Simulation summary

Formula & Space group & Case & Functional & Remark & Result & experiment \\
\hline
Ta$_3$VC$_4$ (tantalum vanadium carbide) & No. 11 & under biaxial strain of -2% in the (001) plane & DFT (PBEsol) & - & lattice constant a 5.252 Å; lattice constant b 3.036 Å; lattice constant c 10.39 Å; density 13.05 g/cm³; mean distance to the nearest neighbour 2.146 Å; shortest distance from C to its first shell of neighbours 2.098 Å & - \\
EuGeN$_2$ & No. 156 & - & SCAN & doubtful & density of states within about 0.2 eV of the Fermi level 0.804 states/eV per atom; spin polarisation near the Fermi level 90.00 % & - \\
CrF$_2$ (chromium fluoride) & No. 14 & - & DFT (PBEsol) & - & largest spin moment on one atom 3.463 μB & ordered moment = 3.6 μB (monoclinic distorted rutile, for Cr, neutron powder diffraction) \\
VMoC (vanadium molybdenum carbide) & No. 156 & under biaxial strain of -1% in the (11$\bar{2}$0) plane & rev-vdW-DF2 & - & density of states within about 0.2 eV of the Fermi level 0.483 states/eV per atom; mean Fermi velocity 4.648 10⁵ m/s; energy relative to the unstrained cell 4.033 meV/atom; mean in-plane stress, positive in tension -5.702 GPa & - \\
KLaHf$_2$S$_6$ (potassium lanthanum hafnium sulfide) & No. 123 & - & DFT (PBEsol) & - & hole mass (harmonic mean over directions) 0.685 m_e & - \\
GeSiO$_3$ & - & two-dimensional structure & DFT (r2SCAN) & - & ionization energy 6.2 eV & - \\
KNi$_4$Ga$_2$ intermetallic & No. 140 & - & DFT (PBE) & - & largest spin moment on one atom 0.000 μB & - \\
ordered AlSe$_{0.75}$S$_{0.25}$ & No. 8 & - & DFT-LDA & - & calculated smallest direct gap 1.419 eV & - \\
ZnAl$_2$S$_4$ (zinc aluminum sulfide) & - & two-dimensional structure & HSE06@PBE & - & calculated band gap 2.6 eV & - \\
ordered In$_{0.25}$Ga$_{0.75}$Sb & No. 6 & -4.5% [001] uniaxial strain & hybrid DFT (HSE06) & doubtful: the step to a band edge, which was taken from another method's bands, may not hold here & calculated band gap 0.0 eV & unstrained In0.25Ga0.75Sb (alloy, F-43m): band gap = 0.5 eV (polycrystal, 300 K, electrical and optical) \\
Cr$_4$MnFeB$_4$ (chromium manganese iron boride) & No. 83 & - & SevenNet-l3i5 (machine-learned potential) & without LO-TO splitting & top optical phonon 636 cm-1 & - \\
edgarbaileyite (Hg$_6$Si$_2$O$_7$) & - & +0.8% [100] uniaxial strain & HSE06@PBE & - & calculated smallest direct gap 2.487 eV & - \\